DFT results

## GeO8Ti3 (Pm, no. 6)
r2SCAN results
unit-cell parameter a: 5.675 angstrom
b-axis length: 3.728 angstrom
c-axis length: 8.751 angstrom
volumetric mass density: 3.088 g/cm3
average nearest-neighbour interatomic distance: 1.821 angstrom
conventional unit-cell parameter β: 91.02 deg

## Ni-Cu-Sn compound Ni2CuSn (P3m1, no. 156), -1.5% biaxial strain in the (0001) plane
PBE results
unit-cell parameter a: 4.176 angstrom
c-axis length: 10.52 angstrom
volumetric mass density: 9.396 g/cm3
average nearest-neighbour interatomic distance: 2.544 angstrom
smallest first-neighbour distance of tin: 2.523 angstrom
distance from Sn to its farthest first-shell neighbor: 3.055 angstrom

## ruthenium cobalt silicide RuCoSi2 (P4/mmm, no. 123)
PBEsol results
unit-cell parameter a: 2.875 angstrom
c-axis length: 5.522 angstrom
volumetric mass density: 7.863 g/cm3
average nearest-neighbour interatomic distance: 2.433 angstrom

## In (I4/mmm, no. 139), at 8 GPa
PBE results
unit-cell parameter a: 3.186 angstrom
c-axis length: 4.638 angstrom
volumetric mass density: 8.099 g/cm3
average nearest-neighbour interatomic distance: 3.186 angstrom
smallest first-neighbour distance of indium: 3.186 angstrom
distance from In to its farthest first-shell neighbor: 3.233 angstrom
lab value: In (face-centred tetragonal, I4/mmm) at ambient pressure: density 7.3 g/cm³ (293 K); In (tetragonal, I4/mmm) at ambient pressure: a = 3.25, c = 4.95 Å (298 K)

## SrCo2Sn2O8 (P1)
PBE+U results
unit-cell parameter a: 5.600 angstrom
b-axis length: 5.664 angstrom
c-axis length: 8.102 angstrom

## manganese cobalt titanium oxide MnCoTiO4 (Cmcm, no. 63)
PBE+U results
unit-cell parameter a: 5.975 angstrom
b-axis length: 8.873 angstrom
c-axis length: 6.550 angstrom

## Hf3V2Se10 (P-3m1)
PBE+D3(BJ) results
unit-cell parameter a: 3.595 angstrom
c-axis length: 29.55 angstrom
volumetric mass density: 7.164 g/cm3
average nearest-neighbour interatomic distance: 2.599 angstrom
smallest first-neighbour distance of vanadium: 2.531 angstrom
distance from V to its farthest first-shell neighbor: 2.532 angstrom

## strontium aluminum zirconium oxide SrAl2ZrO6 (R32, no. 155), at 8 GPa
PBEsol results
unit-cell parameter a: 5.191 angstrom
c-axis length: 12.51 angstrom
volumetric mass density: 5.609 g/cm3
average nearest-neighbour interatomic distance: 1.929 angstrom
smallest first-neighbour distance of oxygen: 1.831 angstrom
distance from O to its farthest first-shell neighbor: 2.057 angstrom

## yttrium ruthenium silicide YRu3Si2 (P6/mmm, no. 191), -2% biaxial strain in the (0001) plane
PBEsol results
unit-cell parameter a: 5.381 angstrom
c-axis length: 3.695 angstrom
volumetric mass density: 8.032 g/cm3
average nearest-neighbour interatomic distance: 2.529 angstrom
smallest first-neighbour distance of silicon: 2.414 angstrom
distance from Si to its farthest first-shell neighbor: 2.414 angstrom

## europium calcium zinc germanide EuCa4Zn5Ge5 (P3m1, no. 156)
PBE+U results
unit-cell parameter a: 4.269 angstrom
c-axis length: 21.77 angstrom

## Cd3SeTe2 (P3m1, no. 156), at 3 GPa
LDA results
unit-cell parameter a: 4.373 angstrom
c-axis length: 10.69 angstrom
volumetric mass density: 6.297 g/cm3
average nearest-neighbour interatomic distance: 2.648 angstrom
smallest first-neighbour distance of tellurium: 2.710 angstrom
distance from Te to its farthest first-shell neighbor: 2.736 angstrom

## scandium indium aluminum nitride ScInAlN3 (P3m1, no. 156)
PBE results
unit-cell parameter a: 3.148 angstrom
c-axis length: 7.680 angstrom
volumetric mass density: 5.762 g/cm3
average nearest-neighbour interatomic distance: 2.189 angstrom

## MoO6Te (P4/mbm, no. 127)
r2SCAN results
unit-cell parameter a: 5.212 angstrom
c-axis length: 7.558 angstrom
volumetric mass density: 5.169 g/cm3
average nearest-neighbour interatomic distance: 1.894 angstrom

## Ru-Au compound RuAu4 (R-3m, no. 166)
PBE results
unit-cell parameter a: 2.873 angstrom
c-axis length: 35.96 angstrom
volumetric mass density: 17.23 g/cm3
average nearest-neighbour interatomic distance: 2.839 angstrom
smallest first-neighbour distance of gold: 2.816 angstrom
distance from Au to its farthest first-shell neighbor: 3.000 angstrom

## K5CuSe3 (P-62m), +0.75% biaxial strain in the (0001) plane
PBEsol results
unit-cell parameter a: 8.704 angstrom
c-axis length: 4.835 angstrom
volumetric mass density: 2.596 g/cm3
average nearest-neighbour interatomic distance: 2.870 angstrom
smallest first-neighbour distance of selenium: 2.399 angstrom
distance from Se to its farthest first-shell neighbor: 2.399 angstrom

## NbO2 (Pbca), -2% biaxial strain in the (001) plane
PBE results
unit-cell parameter a: 4.912 angstrom
b-axis length: 5.210 angstrom
c-axis length: 10.05 angstrom
volumetric mass density: 6.454 g/cm3
average nearest-neighbour interatomic distance: 2.039 angstrom
smallest first-neighbour distance of oxygen: 2.011 angstrom
lab value: unstrained NbO2 (I41/a): density 5.9 g/cm³ (single crystal, 293 K)

## S3SeSnW (P3m1, no. 156), -1% biaxial strain in the (0001) plane
PBE+D3(BJ) results
unit-cell parameter a: 3.322 angstrom
c-axis length: 12.54 angstrom
volumetric mass density: 6.620 g/cm3
average nearest-neighbour interatomic distance: 2.523 angstrom
smallest first-neighbour distance of tungsten: 2.446 angstrom
distance from W to its farthest first-shell neighbor: 2.447 angstrom

## bulk Janus 3R-MoSSe, +1% biaxial strain in the (0001) plane
PBE+D3(BJ) results
unit-cell parameter a: 3.249 angstrom
c-axis length: 18.36 angstrom
volumetric mass density: 6.144 g/cm3
average nearest-neighbour interatomic distance: 2.451 angstrom
smallest first-neighbour distance of molybdenum: 2.412 angstrom
distance from Mo to its farthest first-shell neighbor: 2.530 angstrom

## K2AgFeF6 (Fm-3m)
PBE results
remark: not the ground state
unit-cell parameter a: 8.711 angstrom
volumetric mass density: 3.577 g/cm3
average nearest-neighbour interatomic distance: 2.231 angstrom

## sodium oxide NaO (P-62m, no. 189), -1.6% biaxial strain in the (11-20) plane
PBE results
unit-cell parameter a: 6.218 angstrom
c-axis length: 4.436 angstrom
volumetric mass density: 2.584 g/cm3
average nearest-neighbour interatomic distance: 1.957 angstrom
smallest first-neighbour distance of sodium: 2.321 angstrom
distance from Na to its farthest first-shell neighbor: 2.484 angstrom
lab value: unstrained NaO (P-62m): a = 6.22, c = 4.47 Å; unstrained NaO (hexagonal, P-62m): density 2.6 g/cm³

## tantalum manganese boride TaMnB2 (Amm2, no. 38), +1.5% biaxial strain in the (010) plane
PBEsol results
unit-cell parameter a: 3.071 angstrom
b-axis length: 3.122 angstrom
c-axis length: 8.264 angstrom
volumetric mass density: 10.79 g/cm3
average nearest-neighbour interatomic distance: 2.046 angstrom
smallest first-neighbour distance of boron: 1.816 angstrom

## indium aluminum oxide In3AlO6 (R3, no. 146), +2.4% biaxial strain in the (0001) plane
PBE results
unit-cell parameter a: 5.521 angstrom
c-axis length: 13.98 angstrom
volumetric mass density: 6.308 g/cm3
average nearest-neighbour interatomic distance: 2.042 angstrom
smallest first-neighbour distance of oxygen: 1.961 angstrom
distance from O to its farthest first-shell neighbor: 2.333 angstrom

## BaO3P (P21/c, no. 14), +3% uniaxial strain along [100]
PBEsol results
unit-cell parameter a: 6.365 angstrom
b-axis length: 6.735 angstrom
c-axis length: 10.02 angstrom
volumetric mass density: 4.065 g/cm3
average nearest-neighbour interatomic distance: 1.773 angstrom
smallest first-neighbour distance of barium: 2.693 angstrom

## GeO3Pb (Cm, no. 8)
LDA results
unit-cell parameter a: 13.62 angstrom
b-axis length: 2.962 angstrom
c-axis length: 7.236 angstrom
volumetric mass density: 7.609 g/cm3
average nearest-neighbour interatomic distance: 1.909 angstrom
conventional unit-cell parameter β: 101.4 deg
lab value: GeO3Pb (phase not stated): density 6.54 g/cm³ (single crystal)